| formula | symmetry | case | method | remark | result | measured |
|---|---|---|---|---|---|---|
| Al7P5As2 | R3m, #160 | - | HSE | - | computed minimum direct band gap 2.996 eV | - |
| ordered Ge0.75Si0.25 | P3m1, #156 | +1% equibiaxial strain in (0001) | GW (G₀W₀@HSE06) | - | computed minimum direct band gap 0.791 eV | - |
| B2NP | P3m1, #156 | pressure: 8 GPa | HSE | - | computed minimum direct band gap 1.962 eV | - |
| GaAlBiSb | Cc, #9 | +3% shear, axes [001] and [010] | HISS | - | computed minimum direct band gap 0.798 eV; E_strain 3.094 meV atom⁻¹; shear stress σs 1.104 GPa | - |
| NaLiSn2Br6 | R3, #146 | - | GGA-PBEsol | - | computed minimum direct band gap 2.372 eV | - |
| rhombohedral LaAlO3 | - | ε = +2% along [11-20], all other strain components zero | DD-PBE0 | - | computed minimum direct band gap 5.575 eV | unstrained LaAlO3 (R-3c): band gap = 5.6 eV (single crystal, optical measurement) |
| HfSnPt2Se8 | P2/m | +1.2% uniaxial strain along [100] | HSE06+D3(BJ) | - | computed minimum direct band gap 0.838 eV; E_strain 0.988 meV atom⁻¹; uniaxial stress (+ tensile, − compressive) 1.201 GPa | - |
| InAl2P2As | I-4m2, #119 | - | HSE | - | computed minimum direct band gap 2.534 eV | - |
| Sc2InAlN4 | R-3m, #166 | ε_biax = +1.5% in the (0001) plane, all other strains zero | HSE | - | computed minimum direct band gap 3.432 eV | - |
| Pb4CdS3Se2 | I4mm, #107 | - | DD-r2SCANH | - | computed minimum direct band gap 1.184 eV | - |
| Sr2Nb2O7 | C2/m, #12 | - | rSCAN | - | computed minimum direct band gap 4.697 eV | Sr2Nb2O7 (layered perovskite, Cmc21): band gap = 3.9 eV |
| ordered CaS0.5Se0.5 | R3m, #160 | - | HSE | - | computed minimum direct band gap 3.887 eV | - |
| Ga3AlN3As | R3m, #160 | - | GGA-PBEsol | doubtful: the gap is so narrow that the bands may be crossed or inverted | computed minimum direct band gap 0.039 eV | - |
| ferroelectric LiNbO3 | - | +3.6% shear, axes [0001] and [1-100] | HISS | - | computed minimum direct band gap 5.766 eV | unstrained LiNbO3 (R3c): smallest direct gap = 3.8 eV (single crystal, optical absorption) |
| In6P3As2Sb | P-4m2, #115 | - | HSE | - | computed minimum direct band gap 0.598 eV | - |
| NaTe | Pbam, #55 | - | HISS+SOC | - | computed minimum direct band gap 1.052 eV | - |
| ordered Mg0.8Zn0.2O | I4/m, #87 | - | r2SCAN+D3(BJ) | - | computed minimum direct band gap 4.907 eV | - |
| RbCa2TaO5 | Immm, #71 | - | HSE | - | computed minimum direct band gap 4.925 eV; G_Hill 62.85 GPa; VRH Young's modulus 160.0 GPa; Poisson's ratio from the Hill-averaged bulk and shear moduli 0.273; aggregate compressional wave velocity VP 6.119 km s⁻¹; vt (polycrystal) 3.420 km s⁻¹ | - |
| SiBr3 | R-3 | at 3 GPa | HSE06+D3 | - | computed minimum direct band gap 5.278 eV | - |
| 3C-SiC | F-43m, #216 | ε_biax = +1% in the (111) plane, all other strains zero | HSE | - | computed minimum direct band gap 5.689 eV | unstrained SiC (cubic, F-43m): smallest direct gap = 6.0 eV (300 K) |
| Pb2ZnO2I2 | C2/m, #12 | lattice fixed to that of Pb2CdO2I2 | GW (G₀W₀@r2SCAN) | - | computed minimum direct band gap 3.165 eV | - |
| CaCu2SiO4 | I-42m | - | HLE16 | - | computed minimum direct band gap 2.343 eV | - |
| Cd2Zn2SeTe3 | R3m, #160 | - | r²SCAN | - | computed minimum direct band gap 0.641 eV | - |
| Ag2HgSnS2Se2 | Fmm2, #42 | - | HSE | - | computed minimum direct band gap 0.658 eV; mh* (harmonic average over directions) 0.243 mₑ | - |
| MgTiF6 | Fm-3m, #225 | - | HSE | - | computed minimum direct band gap 6.867 eV | - |
| InGa6P7 | R3m, #160 | +1% equibiaxial strain in (0001) | HSE | - | computed minimum direct band gap 1.915 eV; E_strain 2.478 meV atom⁻¹; average in-plane stress (σxx + σyy)/2 (tensile > 0) 1.850 GPa | - |
| Ge3SeTe2 | P3m1, #156 | -1.2% equibiaxial strain in (0001) | HSE | - | computed minimum direct band gap 0.995 eV; E_strain 2.337 meV atom⁻¹; average in-plane stress (σxx + σyy)/2 (tensile > 0) -1.197 GPa | - |
| Nb2FePtSn2 | I-42d, #122 | -1.5% equibiaxial strain in (100) | r2SCANh | - | computed minimum direct band gap 1.298 eV; E_strain 8.313 meV atom⁻¹; average in-plane stress (σxx + σyy)/2 (tensile > 0) -4.816 GPa | - |
| ordered Ge0.25Si0.75O2 | Cmmm, #65 | - | HSE | - | computed minimum direct band gap 6.130 eV | - |
| Cs2TaNbO6 | R3m, #160 | - | DD-r2SCANH | - | computed minimum direct band gap 4.915 eV | - |
| ordered Sn0.75Si0.25O2 | Immm, #71 | - | B3LYP+SOC | - | computed minimum direct band gap 3.671 eV | - |
| AlInSi2S6 | Cm | +2.4% uniaxial strain along [100] | HISS | - | computed minimum direct band gap 2.873 eV | - |